Simulation summary

| Formula | Symmetry | Case | measured | Theory | Remark | Atomic volume [Å^3/atom] |
|---|---|---|---|---|---|---|
| In3Al3Sb2As4 | #156 | under an applied pressure of 3 GPa | - | PET-OMAD-S+D3(BJ) (machine-learned potential) | - | 25.5 |
| BaPbBO3Br | #143 | (0001)-plane biaxial strain: +2.4% | - | r2SCAN | - | 23.7 |
| In2Te2BrI | #8 | - | - | r²SCAN+D4 | - | 38.3 |
| HfW2AlN4 | #156 | - | - | PBEsol | - | 11.9 |
| Sc2GaN3 | #164 | (0001)-plane biaxial strain: -0.5% | - | r2SCAN | - | 10.7 |
| Ni3Sb | P63/mmc | - | Ni3Sb (Pmmn): volume = 13.02 Å³/atom (diffraction) | PET-OMat-S (machine-learned potential) | - | 12.9 |
| NaFeS3 | #148 | (0001)-plane biaxial strain: +2% | - | vdW-DF3-opt1 | - | 18.7 |
| Sr3TiAl2O9 | #164 | (0001)-plane biaxial strain: +1% | - | HSE06 | - | 11.4 |
| Sc4PdAu3Ag4 | #44 | - | - | HSEsol | - | 17.7 |
| Mg5PdIn | #123 | - | - | HISS | - | 21.4 |
| HfTaF6 | Fm-3m | - | - | HSE06 | doubtful: a missing or small moment may come from starting with too little spin, or none | 17.7 |
| Au2AsPSe8 | #1 | - | - | rVV10 | - | 29.0 |
| Pt2CoAl3 | #123 | - | - | PET-OMAD-S (machine-learned potential) | - | 13.3 |
| Ba2SrCa7Cd2 | #107 | - | - | HSE06 | - | 43.1 |
| BeZnSi2Sb4 | I-4 | - | - | PET-OMat-S (machine-learned potential) | - | 26.6 |
| B19 TiPt | Pmma | - | TiPt (Pm-3m): volume = 16.26 Å³/atom (diffraction) | HISS | - | 15.1 |
| KAgAl2S4 | I-42m | - | - | PBEsol | - | 23.0 |
| GaAl3P3Sb | #8 | -2% strain applied along the [010] axis | - | r2SCAN | - | 22.3 |
| Au2InBi2Sb | P-4m2 | - | - | r²SCAN+SOC | - | 27.2 |
| T′-La2CuO4 | #139 | - | La2CuO4 (Cmce): volume = 13.63 Å³/atom (diffraction) | r²SCAN+rVV10 | - | 14.2 |
| Cu2Si | Cmcm | - | - | r²SCAN+rVV10 | - | 11.8 |
| Ac2NSeI | C2/m | - | - | PBEsol | - | 30.5 |
| ZrCoNiSi2 | I-4m2 | +2% uniaxial strain along [001] | - | OFR2 | - | 13.4 |
| MgAg2GeSe4 | #82 | +0.8% strain applied along the [100] axis | - | PBEsol | - | 25.2 |